DFT results

1. monoclinic PtPd2Zn6 [No. 12], (001) in-plane biaxial strain of -1.5%: SevenNet-l3i5 (machine-learned potential) energy relative to the unstrained cell 2.005 meV/atom, mean in-plane stress, positive in tension -1.468 GPa
2. Si7Ge2Sn5 [R3m]: PET-OMat-S (machine-learned potential) formation energy 0.13 eV per atom
3. Cs2TlBr3 [Immm]: HSE06+BSE binding energy of the lowest direct exciton 1.155 eV, energy of the lowest bright exciton 3.575 eV, refractive index at 589 nm with excitons 2.030
4. CH3GeNO [Pnma], at 2 GPa: TASK theoretical band gap 6.81 eV
5. trigonal Hf3TeS5 [No. 157]: HSE12 theoretical smallest direct gap 2.244 eV
6. orthorhombic TiNbNiSi3 [No. 38]: BEEF-vdW formation energy -0.44 eV per atom
7. hexagonal VS (vanadium monosulfide) [No. 186], ↑↓↑↓ spin order: hybrid DFT (HSE06) largest spin moment on one atom 2.328 μB
8. trigonal BAl2P2As [No. 156]: DFT (r2SCAN) volume 18.3 Å³ per atom
9. SrCaMg2Zn2Ge4 [C222]: DFT (r2SCAN) (remark: doubtful) density of states within about 0.2 eV of the Fermi level 0.251 states/eV per atom
10. hexagonal Sc3Pd2Al4 [No. 174]: DFT (PBEsol) bulk modulus 106 GPa
11. triclinic Ir8Te5S7 [No. 1], (001) in-plane biaxial strain of +2.4%: M11-L onset of strong absorption (10 per μm) 1.565 eV, reflectance at 589 nm 41.61 %, refractive index at 589 nm 4.388, extinction coefficient at 589 nm 1.014, refractive index at 193 nm 2.021, extinction coefficient at 193 nm 1.907
12. cubic TaNbWMo [No. 215]: PET-OMat-S (machine-learned potential) volume 17.0 Å³ per atom
13. Pt2Al3 [P63/mmc], at 6 GPa: DFT (r2SCAN) change in volume -3.779 %
14. cubic Ag (silver) [No. 229]: DFT (LDA) volume 16.1 Å³ per atom [measured: Ag (Fm-3m): volume = 17.06 Å³/atom (diffraction)]
15. tetragonal BaHfN2 [No. 129]: DFT (LDA) (remark: doubtful: it includes the strain energy of another functional's geometry) formation energy -1.71 eV per atom
16. orthorhombic Ti3MoGa2 [No. 65]: r²SCAN-L volume 15.6 Å³ per atom